Computed values

When ScTaN<sub>2</sub> (P6<sub>3</sub>/mmc) is calculated with DFT (r2SCAN), the ρ<sub>calc</sub> is 9.84 g/cm³, the ΔE vs. competing phases is -77 meV/atom, the cohesive energy E<sub>c</sub> is 7.23 eV/atom and the Fermi-level density of states is 0.01 per eV per atom.

When BaMoO4 (I41/a) is measured, the optical gap is 4.3 eV (scheelite, powder, solid-state synthesis at 900 C, crystallite size 154 nm, UV-Vis absorption). We ran hybrid DFT (HSE06) on tetragonal barium molybdate and found that its calculated electronic band gap is 5.59 eV.

We ran r²SCAN+rVV10 on Pr<sub>6</sub>P<sub>5</sub> (C2/m) (remark: 4f moments left out; the magnetic order is undecided) and found that its maximum atomic magnetic moment μ<sub>max</sub> is 0.03 μ_B, its μ_0M_s is 0.04 T and its magnitude of the spin polarisation of the Fermi-level density of states is 24 %.

When a (111)-oriented surface of GdInO<sub>3</sub> (gadolinium indate) (Ibca) is calculated with DFT (r2SCAN), the surface energy σ is 0.89 J/m².

We ran DFT (r2SCAN) on the (110) surface of Cd3ZnS4 (P-43m) (remark: on (110), nearest to Cd and S) and found that its E<sub>a</sub>(H<sub>2</sub>(g) dissociative adsorption, r2SCAN) is 0.14 eV, its activation barrier E<sub>a</sub> for H<sub>2</sub>(ads) dissociation calculated with the r2SCAN functional is 0.27 eV and its r2SCAN saddle-point energy for H<sub>2</sub> dissociation is 0.14 eV.

We ran r²SCAN+rVV10 on a (001)-oriented surface of Zr<sub>4</sub>GaP (P4/mcc) and found that its surface energy σ is 2.15 J/m².

When Ca2PbAlF9 (P-1) is measured, the volume is 13.34 Å³/atom (diffraction). We ran DFT (r2SCAN) on Ca<sub>2</sub>PbAlF<sub>9</sub> (P-1) and found that its mean atomic volume is 13.2 Å3/atom.

Measurements on NaAlSe2 (C2/c) find a volume of 24.88 Å³/atom (diffraction). When NaAlSe<sub>2</sub> (I4/mcm) is calculated with r²SCAN+rVV10, the mean atomic volume is 22.5 Å3/atom.

When MgZr<sub>2</sub>O<sub>5</sub> (Cmcm) is calculated with hybrid DFT (HSE06), the HSE06 conduction-band complexity factor is 1.5, the HSE06 electron effective mass along the lightest direction is 0.77 m_0, the maximum eigenvalue of the electron effective mass tensor at the HSE06 level is 3.85 m_0, the minimum vertical separation between the two lowest conduction bands near the CBM (HSE06) is 0.00 eV, the assured electron complexity factor (HSE06) is 1.5 and the assured m*<sub>DOS</sub>,e (HSE06) is 2.14 m_0.

We ran hybrid DFT (HSE06) on BiIn<sub>17</sub>Al<sub>6</sub>O<sub>36</sub> (P1) and found that its calculated electronic band gap is 2.37 eV.

We ran r²SCAN+rVV10 on shandite-type Ni<sub>3</sub>In<sub>2</sub>Se<sub>2</sub> and found that its G is 37 GPa and its Young's modulus is 98 GPa.

We ran DFT (r2SCAN) on LaVO<sub>4</sub> (lanthanum vanadate) (I4<sub>1</sub>/a) and found that its crystal elongation from the Wulff construction is 1, its ECS flatness is 1.2, its percentage area of the main crystallographic form in the equilibrium habit is 46 %, its area-averaged γ of the equilibrium crystal shape (ECS) is 0.84 J/m², its formation energy of a 5-nanometer particle is -3.178 eV/atom and its sphericity of the Wulff shape is 0.936.

We ran HSE06 with spin-orbit coupling on CdBe4Te5 (I-4) and found that its overall single-axis fraction of the VBM spin texture (HSE06) is 53 %, its HSE06 spin-splitting energy ΔE at the CBM is 0.000 meV, its linear spin-splitting coefficient at the conduction band minimum (HSE06) is 0.02 eV Å, its proportion of Rashba-type spin texture at the CB edge calculated with HSE06 is 0.00 %, its valley splitting energy at the top of the valence band with the HSE06 hybrid functional is 0.000 meV and its difference between the minimum direct gap and the fundamental gap (HSE06+SOC) is 0.82 eV.

When a neutral missing O atom (VO) in K<sub>4</sub>UO<sub>5</sub> (P-1) is calculated with DFT (r2SCAN), the total magnetic moment change ΔM upon vacancy formation is 1.99 μ_B.

When a (010)-oriented surface of Cu<sub>2</sub>VO<sub>3</sub>(AsO<sub>4</sub>) (Cm) is calculated with r²SCAN+U+rVV10, the surface energy σ is 1.03 J/m².

When CdSbP (C2) is calculated with hybrid DFT (HSE06), the calculated smallest valence-to-conduction band separation at the same k-point is 1.35 eV and the calculated fundamental gap including spin–orbit effects is 0.70 eV.